DFT results

Formula & Space group & System & Theory & Remark & Average volume per atom [Å3/atom] & measured \\
\hline
Be0.625Zn0.375SiN2 & Pna21 & random alloy & r²SCAN & - & 9.1 & - \\
ordered inverse spinel Mn2TiO4 & - & - & r2SCAN+U & - & 11.7 & volume = 11.64 Å³/atom (diffraction) \\
Ba2 Hg1 & I4/mmm & - & r2SCAN+rVV10 & - & 44.2 & volume = 44.66 Å³/atom (diffraction) \\
Ga1.25Al0.75Se3 & Cc & random alloy & r²SCAN & - & 25.2 & - \\
Ag2 Si1 Te4 Zn1 & I-4 & - & r2SCAN+rVV10 & - & 29.3 & - \\
B2 Cu1 O16 S4 & P-1 & - & r²SCAN & - & 11.9 & volume = 11.75 Å³/atom (300 K, diffraction) \\
P2 S6 Sn2 & C2/m & - & r2SCAN+rVV10 & - & 25.5 & P2 S6 Sn2 (P21/c): volume = 22.66 Å³/atom (diffraction) \\
Ba2CoWO6 & Fm-3m & - & r2SCAN+U & - & 13.4 & volume = 13.33 Å³/atom (diffraction) \\
BaMo0.7Zr0.3(PO4)2 & P-1 & randomly mixed alloy & r2SCAN+U & - & 14.4 & - \\
CdZn3Se4 & P-43m & - & r²SCAN & - & 24.2 & - \\
Cu1 P1 S3 & R-3 & - & r2SCAN+rVV10 & - & 18.9 & - \\
Bi2O2Te0.875Se0.125 & I4/mmm & random alloy & r²SCAN & - & 20.2 & - \\
Zn0.125Ni0.875TiO3 & R-3 & randomly mixed alloy & r2SCAN+U & - & 10.2 & - \\
In2V0.25Ti0.75O5 & Pnma & randomly mixed alloy & r2SCAN+U & - & 11.9 & - \\
Ba1 Ni4 O8 & R-3m & - & r2SCAN+U & - & 13.7 & - \\
Zn0.75Be0.25SiN2 & Pna21 & randomly mixed alloy & r²SCAN & - & 9.8 & - \\
NbCoRuRh & Pmmm & - & r²SCAN & - & 13.9 & - \\
ZnGaRhO4 & Fd-3m & random alloy & r²SCAN & - & 10.7 & - \\
Ba4 Cu1 Pd1 & P2/m & - & r2SCAN+rVV10 & - & 45.0 & - \\
Al0.25Fe0.75BO3 & R-3c & randomly mixed alloy & r2SCAN+U & - & 8.7 & - \\
B2 Ir2 Tb1 & Fddd & - & r²SCAN & - & 14.6 & - \\
tetradymite-type Bi2Te2Se & R-3m & - & r2SCAN+rVV10 & - & 33.1 & - \\
Ir1 O4 Sr1 & Pbcm & - & r²SCAN & - & 12.6 & - \\
W0.238Sn0.762S2 & P-3m1 & randomly mixed alloy & r2SCAN+rVV10 & - & 22.4 & - \\
La0.75Ca0.25VO3 & Pnma & randomly mixed alloy & r2SCAN+U & - & 11.8 & - \\
Zr4N5 & C2/m & - & r²SCAN & - & 13.2 & - \\
Au0.75Nb0.25 & Im-3m & randomly mixed alloy & r²SCAN & The cell didn't keep the structure that is given, since it was strained by 20%, so its values are those of a distorted form & 17.6 & - \\
Nb2.5Ta2.5Si3 & I4/mcm & randomly mixed alloy & r²SCAN & - & 15.9 & - \\
Ca4Bi1.467Sb0.533O & I4/mmm & randomly mixed alloy & r2SCAN+rVV10 & - & 25.9 & - \\
Ba6ZrO8 & Fm-3m & - & r²SCAN & - & 20.9 & - \\
Fe0.25Mn0.75Sn2 & I4/mcm & randomly mixed alloy & r²SCAN & - & 20.6 & - \\
Hf0.75Ta0.25B2 & P6/mmm & randomly mixed alloy & r²SCAN & - & 9.7 & - \\